DFT results

DD-r2SCANH gives LuSi2NbO8 in I-4m2 a calculated lowest direct band-gap energy E_dir of 5.221 eV.

CAM-B3LYP gives mercuric cyanamide (HgCN2) in P21/c a calculated lowest direct band-gap energy E_dir of 6.535 eV.

DD-r2SCANH predicts that Ga3AlPAs3 in Pmm2 (+3% biaxial strain in the (001) plane, other dimensions held) has a calculated lowest direct band-gap energy E_dir of 1.454 eV.

DFT-HSE06 predicts that B5N4Sb in I-4 has a calculated lowest direct band-gap energy E_dir of 4.019 eV.

DFT-HSE06 gives CuAlO2 in I-42d (remark: doubtful) a calculated lowest direct band-gap energy E_dir of 1.632 eV.

DSH predicts that TlCu3S2 in P-3m1 (constrained to the KCu3S2 lattice) has a calculated lowest direct band-gap energy E_dir of 2.443 eV.

DFT-HSE06 predicts that InAlPAs in R3m has a calculated lowest direct band-gap energy E_dir of 2.046 eV.

r2SCAN+D4 gives MgZn4S4Se in R3m a calculated lowest direct band-gap energy E_dir of 2.231 eV.

DFT-r2SCAN predicts that aluminium niobate (AlNbO4) in I-4m2 (biaxially strained by +1% in the (001) plane) has a calculated lowest direct band-gap energy E_dir of 2.323 eV.

DFT-PBEsol gives RhAsSe in P213 a calculated lowest direct band-gap energy E_dir of 1.331 eV.

rVV10 predicts that TiZr3SSe7 in P3m1 (remark: doubtful: the gap is so narrow that the bands may be crossed or inverted) has a calculated lowest direct band-gap energy E_dir of 0.222 eV.

DFT-r2SCAN predicts that Al2BAs3 in I-4m2 (at 8 GPa) has a calculated lowest direct band-gap energy E_dir of 1.174 eV.

LDA (VWN) predicts that wolframite-type indium orthovanadate has a calculated lowest direct band-gap energy E_dir of 1.612 eV.

DFT-HSE06 gives Pb2Sn2SeTe3 in R3m a calculated lowest direct band-gap energy E_dir of 0.668 eV.

HISS+SOC predicts that ScBiO3 in Cc (+3% (100) biaxial strain, out-of-plane dimension fixed) has a calculated lowest direct band-gap energy E_dir of 4.377 eV.

MVS gives GaAl4Sb3As2 in R3m a calculated lowest direct band-gap energy E_dir of 0.952 eV.

optB88-vdW predicts that Ba4Bi2O in I4mm has a calculated lowest direct band-gap energy E_dir of 0.580 eV.

DFT-HSE06 gives CsKPdGe2 in P-6m2 (+2% (10-10) biaxial strain, out-of-plane dimension fixed) a calculated lowest direct band-gap energy E_dir of 0.913 eV, a strain-induced change in total energy of 8.122 meV per atom and a mean in-plane stress σ_∥ (positive = tensile) of 1.407 GPa.

B3PW91 gives In3AlSb3As in Cm a calculated lowest direct band-gap energy E_dir of 0.937 eV.

HISS gives Mg3ZnTe4 in P-43m (+3% biaxial strain in the (111) plane) a calculated lowest direct band-gap energy E_dir of 2.765 eV.

PBE0 predicts that SrCaYAgSe4 in P2/m (biaxially strained by -1.6% in the (001) plane) has a calculated lowest direct band-gap energy E_dir of 2.831 eV.

B3PW91 predicts that Ag2CdGeCl6 in R3 has a calculated lowest direct band-gap energy E_dir of 4.236 eV.

GW (G₀W₀@r2SCAN) predicts that α-SnSe in Pnma (+1.6% uniaxial strain along [100], other dimensions held) has a calculated lowest direct band-gap energy E_dir of 1.452 eV. As measured, unstrained SnSe (orthorhombic layered Pmcn, Pnma) has a smallest direct gap of 1.05 eV (300 K, polarised white-light reflection/transmission).

WC gives KBiSeTe in R3m a calculated lowest direct band-gap energy E_dir of 1.233 eV.